Simulation summary

compound  symmetry  method  result  lab value
Rb2MgH2F2  I4/mmm  r²SCAN  calculated density 3.39 g/cc; E_hull (compound itself excluded from the hull) 21 meV atom⁻¹  -
CaIn3P3  P3m1  r²SCAN  r2SCAN electronic dielectric constant 10.03  -
SrGaN  P4/nmm  r²SCAN  net magnetic moment μ 0.00 μB/atom  -
LiTh2AlSi2  P-6m2  r²SCAN  net magnetic moment μ 0.00 μB/atom  -
Sn4Se3I2  P-3m1  r2SCAN+rVV10  hole effective mass in the heaviest direction 0.23 m0; VB1–VB2 splitting at the VBM 1.04 eV; minimum energy separation to the next conduction band for states near the CBM 0.67 eV; minimum energy spacing between the highest and second-highest valence bands near the band edge 0.87 eV; mean in-plane effective mass of holes mh* 0.10 m0  -
Li2IrPt  P-6m2  r²SCAN  calculated density 12.44 g/cc; E_hull (compound itself excluded from the hull) 9 meV atom⁻¹; E_coh per atom 4.43 eV atom⁻¹; DOS at EF 0.50 per eV per atom  -
Cu2Ga2Se3S  Pm  HSE  calculated smallest valence-to-conduction band separation at the same k-point 1.17 eV; calculated density 5.22 g/cc; E_hull (compound itself excluded from the hull) 24 meV atom⁻¹  CuGaS0.5Se1.5 (alloy, I-42d): band gap 1.87 eV (experimental value quoted from Samanta)
KLuS2  R-3m  HSE  calculated smallest valence-to-conduction band separation at the same k-point 4.25 eV  -